Simulation summary

formula & symmetry & case & observed & theory & remark & result \\
\hline
Ta$_2$Pt$_2$SSe$_7$ & Pm & ε$_{biax}$ = +0.75% in the (001) plane & - & PBE+D3(BJ) & - & a 6.084 Å; b 3.576 Å; lattice parameter c 11.45 Å; mass per unit volume 8.913 g/cm^3; mean nearest-neighbour (NN) spacing 2.504 Å; minimum first-shell coordination distance d$_{min}$ of Pt 2.397 Å \\
MgZnCl$_4$ & - & sheet & - & PBE & - & a 3.631 Å; b 6.283 Å; mean nearest-neighbour (NN) spacing 2.499 Å; thickness between the outermost atoms 2.757 Å \\
ZnPtF6 & R-3m & - & - & PBEsol & doubtful & a 9.293 Å; average Zn-site bond length (12 nearest neighbors) 2.826 Å \\
τ-Ti$_3$Co$_{20}$B$_6$ & - & - & a = 10.526 Å (298 K) & PBE & - & a 10.48 Å \\
Ca$_2$AgSn & Amm2 & ε$_{biax}$ = +1.2% in the (100) plane & - & PBEsol & - & a 4.750 Å; b 3.955 Å; lattice parameter c 11.76 Å; mass per unit volume 4.610 g/cm^3; mean nearest-neighbour (NN) spacing 3.057 Å; minimum first-shell coordination distance d$_{min}$ of Sn 2.896 Å \\
WAsI & Pm & -4.5% biaxial strain in the (001) plane & - & r2SCAN+D3(BJ) & - & a 5.960 Å; b 3.275 Å; lattice parameter c 13.49 Å; mass per unit volume 9.729 g/cm^3; mean nearest-neighbour (NN) spacing 2.624 Å; minimum first-shell coordination distance d$_{min}$ of I 2.718 Å \\
Hf$_2$Zr$_5$N$_7$ & C2/m & C2/m ordering, 38% unlike pairs & - & r²SCAN & - & a 10.74 Å; b 3.225 Å; lattice parameter c 9.676 Å; mass per unit volume 9.076 g/cm^3; mean nearest-neighbour (NN) spacing 2.257 Å; β angle of the conventional unit cell 95.78 deg \\
Eu$_2$Au$_2$In & P4/mbm & - & - & PBE+U & - & a 8.098 Å; lattice parameter c 4.227 Å \\
Ni$_2$GeSi & P2$_1$ & ε$_{biax}$ = -2.4% in the (001) plane & - & PBEsol & - & a 4.476 Å; b 4.417 Å; lattice parameter c 4.789 Å; mass per unit volume 7.653 g/cm^3; mean nearest-neighbour (NN) spacing 2.342 Å; minimum first-shell coordination distance d$_{min}$ of Si 2.317 Å \\
ReMoO$_6$ & P42$_1$2 & - & - & PBEsol & - & a 5.322 Å; lattice parameter c 7.605 Å; mass per unit volume 5.830 g/cm^3; mean nearest-neighbour (NN) spacing 1.855 Å \\
α-NaAlO$_2$ & R-3m & - & a = 2.868, c = 15.88 Å (α-NaFeO2 type), density 3.61 g/cm³ (α-NaFeO2 type, high-pressure form, synthesised at 110 kbar and 900 C) & PBE & - & a 2.900 Å; lattice parameter c 16.08 Å; mass per unit volume 3.487 g/cm^3; mean nearest-neighbour (NN) spacing 2.058 Å; minimum first-shell coordination distance d$_{min}$ of O 1.956 Å; longest O bond length in the first coordination shell 1.956 Å \\
Li$_2$TaNbO$_6$ & R3 & +2% uniaxial strain parallel to [0001] & - & PBEsol & - & a 5.110 Å; lattice parameter c 14.07 Å; mass per unit volume 6.009 g/cm^3; mean nearest-neighbour (NN) spacing 1.930 Å; minimum first-shell coordination distance d$_{min}$ of Nb 1.896 Å; longest Nb bond length in the first coordination shell 2.101 Å \\
Sr$_3$Fe$_2$O$_6$ & I4/mmm & - & - & LDA & - & a 3.742 Å; lattice parameter c 19.75 Å; mass per unit volume 5.653 g/cm^3; mean nearest-neighbour (NN) spacing 2.052 Å \\
CaBe$_2$CS & P3m1 & - & - & PBE & - & a 3.432 Å; lattice parameter c 6.351 Å; mass per unit volume 2.619 g/cm^3; mean nearest-neighbour (NN) spacing 2.032 Å; minimum first-shell coordination distance d$_{min}$ of Ca 2.486 Å; longest Ca bond length in the first coordination shell 2.937 Å \\
BaTiO$_3$ & Amm2 & +4.5% uniaxial strain parallel to [100] & BaTiO3 (Amm2): a = 3.99, b = 5.669, c = 5.682 Å (diffraction, on the paper's own axes); unstrained BaTiO3 (P4mm): density 6 g/cm³ (300 K) & PBE & - & a 4.159 Å; b 5.682 Å; lattice parameter c 5.710 Å; mass per unit volume 5.739 g/cm^3; mean nearest-neighbour (NN) spacing 2.089 Å; minimum first-shell coordination distance d$_{min}$ of Ti 1.860 Å \\
WMo3Te8 & P-6m2 & +1% uniaxial strain along [0001] & - & rev-vdW-DF2 & - & a 3.532 Å; lattice parameter c 28.43 Å; mass per unit volume 8.069 g/cm^3; mean nearest-neighbour (NN) spacing 2.733 Å; minimum first-shell coordination distance d$_{min}$ of Mo 2.732 Å; longest Mo bond length in the first coordination shell 2.732 Å \\